{"compound": "tetragonal Pt5Sn2", "space_group": "P4/mmm", "method": "PBEsol", "remark": "without LO-TO splitting", "top optical phonon [cm-1]": 209}
{"compound": "trigonal BaCdO2", "space_group": "P3_121", "method": "MACE-MPA-0 (machine-learned potential)", "remark": "without LO-TO splitting", "top optical phonon [cm-1]": 497}
{"compound": "cubic NaMoTl2F6", "space_group": "Fm-3m", "system": "+2% biaxial strain in the (111) plane, other dimensions held", "method": "PBEsol", "remark": "without LO-TO splitting", "top optical phonon [cm-1]": 509}
{"compound": "TaMn", "space_group": "Pm-3m", "method": "LDA", "remark": "without LO-TO splitting", "top optical phonon [cm-1]": 229}
{"compound": "rhombohedral ordered Ba0.8Ca0.2S", "space_group": "R-3m", "method": "MACE-MPA-0 (machine-learned potential)", "remark": "without LO-TO splitting", "top optical phonon [cm-1]": 254}
{"compound": "tetragonal MoPt3", "space_group": "I4/mmm", "method": "SevenNet-0 (machine-learned potential)", "remark": "without LO-TO splitting", "top optical phonon [cm-1]": 111}
{"compound": "tetragonal Y6Mg2AlIn3", "space_group": "I4mm", "method": "PBEsol", "remark": "without LO-TO splitting", "top optical phonon [cm-1]": 234}
{"compound": "tetragonal YInAl2N4", "space_group": "I-4", "method": "PET-OMAD-S+D3(BJ) (machine-learned potential)", "remark": "without LO-TO splitting", "top optical phonon [cm-1]": 691}
{"compound": "rhombohedral CsAg2RhF6", "space_group": "R-3", "method": "PET-MAD-S 1.6+D3(BJ) (machine-learned potential)", "remark": "without LO-TO splitting", "top optical phonon [cm-1]": 525}
{"compound": "KNbO3", "space_group": "P4mm", "system": "+2% uniaxial strain along [001]", "method": "r2SCAN", "remark": "without LO-TO splitting", "top optical phonon [cm-1]": 653, "observed": "unstrained KNbO3 (orthorhombic perovskite, Amm2): highest zone-centre phonon 601 cm⁻¹ (ceramic, Raman)"}
{"compound": "tetragonal HfZr2Ru3", "space_group": "P4/mmm", "system": "-4.5% uniaxial strain along [001], other dimensions held", "method": "PBEsol", "remark": "without LO-TO splitting", "top optical phonon [cm-1]": 284}
{"compound": "tetragonal BTaO4", "space_group": "I4_1/amd", "method": "r2SCAN", "remark": "without LO-TO splitting", "top optical phonon [cm-1]": 1002}
{"compound": "tetragonal SrAg2PbS4", "space_group": "I-42m", "system": "-1.5% uniaxial strain along [100]", "method": "PBEsol", "remark": "without LO-TO splitting", "top optical phonon [cm-1]": 326}
{"compound": "orthorhombic Li2GeSe2Te", "space_group": "Imm2", "method": "PBEsol", "remark": "without LO-TO splitting", "top optical phonon [cm-1]": 368}
{"compound": "orthorhombic SrSnSSe", "space_group": "Pmm2", "method": "PET-OMat-S (machine-learned potential)", "remark": "without LO-TO splitting", "top optical phonon [cm-1]": 191}
{"compound": "orthorhombic GeSSe", "space_group": "I2_12_12_1", "method": "LDA", "remark": "doubtful: it relaxed to a cell whose proportions differ from the given one's by over 8%; without LO-TO splitting", "top optical phonon [cm-1]": 388}
{"compound": "tetragonal Fr2WOCl5", "space_group": "I4mm", "system": "+3% biaxial strain in the (001) plane, other dimensions held", "method": "PET-MAD-S 1.6 (machine-learned potential)", "remark": "without LO-TO splitting", "top optical phonon [cm-1]": 975}
{"compound": "rhombohedral Ti2InC", "space_group": "R3m", "method": "r2SCAN", "remark": "without LO-TO splitting", "top optical phonon [cm-1]": 633}
{"compound": "AlAs", "system": "+1.5% uniaxial strain along [110]", "method": "PBEsol", "remark": "without LO-TO splitting", "top optical phonon [cm-1]": 352, "observed": "unstrained AlAs (zinc blende, F-43m): highest zone-centre phonon 363 cm⁻¹ (Raman)"}
{"compound": "Sc2RuAl", "space_group": "P4/mmm", "system": "at 1.5 GPa", "method": "HSE06", "remark": "without LO-TO splitting", "top optical phonon [cm-1]": 324}
{"compound": "MnCo2CuN", "space_group": "P4/mmm", "method": "r2SCAN", "remark": "without LO-TO splitting", "top optical phonon [cm-1]": 709}
{"compound": "ZrTi2VN4", "space_group": "R3m", "method": "PET-OMAD-S (machine-learned potential)", "remark": "without LO-TO splitting", "top optical phonon [cm-1]": 611}
{"compound": "rhombohedral MgTe", "space_group": "R-3m", "method": "MACE-MPA-0+D3(BJ) (machine-learned potential)", "remark": "without LO-TO splitting", "top optical phonon [cm-1]": 257}
{"compound": "RuPdAlGa", "space_group": "Pmmm", "method": "PET-OMAD-S (machine-learned potential)", "remark": "without LO-TO splitting", "top optical phonon [cm-1]": 301}